Simulation summary

Crystal  Symmetry  System  Theory  Computed band-gap energy [eV]  experiment
rhombohedral Y₂PbSnO₆  R-3  lattice parameters set to La₂PbSnO₆ values  AM05  2.94  -
hexagonal LaIrZn  P-6m2  -  LAK  0.00  -
orthorhombic HfZrPd₂  Pmmm  lattice parameters set to HfZrAu₂ values  DFT (r2SCAN)  0.00  -
cubic Co₂Si  Fm-3m  biaxially strained by -2% in the (001) plane  hybrid DFT (HSE06)  0.00  unstrained Co2Si (Pnma): band gap 0 eV (metallic, no gap)
orthorhombic MgO₂  Cmcm  -  HSEsol  3.82  MgO2 (Pa-3): optical gap 4.41 eV (nanostructure, UV-Vis absorption)
hexagonal TaN  P6₃/mmc  -  HISS+SOC  0.00  TaN (ε, hexagonal B35): band gap 0 eV (a metal, no gap)
tetragonal TiZn₂Si  P4/mmm  biaxially strained by -2% in the (001) plane  HSEsol  0.00  -
rhombohedral Mg₂Cd₂HgTe₅  R3m  (0001) biaxial strain, ε∥ = -3.6%, ε⊥ = 0  DFT (LDA)  0.55  -
tetragonal Ti₂GaSb₃  P-4m2  lattice parameters set to Zr₂GaSb₃ values  DFT-PBEsol  0.00  -
A15 V₃Pd  -  -  HSEsol  0.00  band gap 0 eV (A15, a metal, no gap)
SrSe  P63/mmc  -  PBE0  3.99  SrSe (phase not stated): band gap 3.81 eV (2 K, indirect, X-Γ)
tetragonal TaNbW₃  I4mm  -  rev-vdW-DF2  0.00  -
Y2SeH4  R-3m  -  WC  0.94  -
rhombohedral KTlPb₂Cl₆  R3  biaxially strained by +2% in the (10-10) plane  DFT (r2SCAN)  3.45  -
trigonal PtSnTe₃S  P3m1  uniaxial [11-20] strain of +1%, laterally clamped  r²SCAN+D3(BJ)  0.00  -
triclinic Mg₄Cd₂TeSe₅  P1  uniaxial [001] strain of +2%, laterally clamped  hybrid DFT (HSE06)  2.55  -
hexagonal Zr₆AgP₂  P-62m  -  hybrid DFT (HSE06)  0.00  -
Pt2GeSi  Fm-3m  -  MS2  0.00  -
BeTe  P42/mnm  -  BEEF-vdW  2.15  BeTe (zinc blende, F-43m): band gap 2.8 eV (300 K, indirect, optical reflection)
Be4CdTe5  I-4m2  -  DFT-PBEsol  1.63  -
tetragonal Pd₄SO₃  I-42m  -  DFT (r2SCAN)  0.00  -
orthorhombic Mg₂La₃Sn  Cmmm  -  hybrid DFT (HSE06)  0.00  -
monoclinic Hg₆Se₂Te₃S  C2  -  rev-vdW-DF2  0.00  -
chalcopyrite ZnSiAs₂  I-42d  -  GW (G0W0@PBEsol)  1.57  band gap 1.7 eV (chalcopyrite, 298 K)